Simulation summary

Zr3In [Pmma]
functional: DFT (r2SCAN)
density ρ: 7.21 g/cc
energy above the convex hull of competing phases: 25 meV/atom
cohesive energy Ec: 5.14 eV per atom
density of states at the Fermi level: 0.78 per eV per atom

Ag₂SiS₃ [Cc, #9]
functional: r2SCAN+rVV10
volume: 20.2 Å³ per atom

Ag8AuTa7F48 [C2/m]
functional: DFT (r2SCAN)
density ρ: 5.82 g/cc
energy above the convex hull of competing phases: 5 meV/atom
cohesive energy Ec: 4.66 eV per atom

LaZr₂CN₂ [P3̄m1, #164]
functional: DFT (r2SCAN)
volume: 14.1 Å³ per atom

TiNbN2 [I41/amd]
functional: DFT (r2SCAN)
density ρ: 6.91 g/cc
cohesive energy Ec: 6.71 eV per atom
density of states at the Fermi level: 0.44 per eV per atom

CsCu3O4 [Cmmm]
functional: DFT (r2SCAN)
modulus of rigidity: 25 GPa
elastic modulus (E): 65 GPa

InSb₃O₆(PO₄)₂ [C2/m, #12]
functional: r2SCAN+rVV10
density ρ: 3.37 g/cc
energy above the convex hull of competing phases: 125 meV/atom
cohesive energy Ec: 4.71 eV per atom

MnAl₃₀GeO₄₈ [P1, #1]
functional: hybrid DFT (HSE06)
theoretical band gap: 4.24 eV

cerium monosilicide [Cmcm, #63]
functional: DFT (r2SCAN)
volume: 24.2 Å³ per atom
experimental value: CeSi (Pnma): volume 24.42 Å³/atom (diffraction)

ScFeSi [Pnma, #62]
functional: DFT (r2SCAN)
density ρ: 4.64 g/cc
cohesive energy Ec: 5.06 eV per atom
density of states at the Fermi level: 0.409 per eV per atom

NiCoTe2 [P-3m1], (01-11) surface
functional: DFT (r2SCAN)
surface energy σ: 0.25 J/m²

Nb4CoGa [P4/nbm]
functional: DFT (r2SCAN)
remark: the magnetic order is undecided
largest local moment: 1.09 Bohr magnetons
volume magnetization μ0M: 0.12 T
magnitude of the spin polarisation P at the Fermi energy: 4 %
energy gain of the FM state over the most stable alternative spin configuration: 4 meV per magnetic atom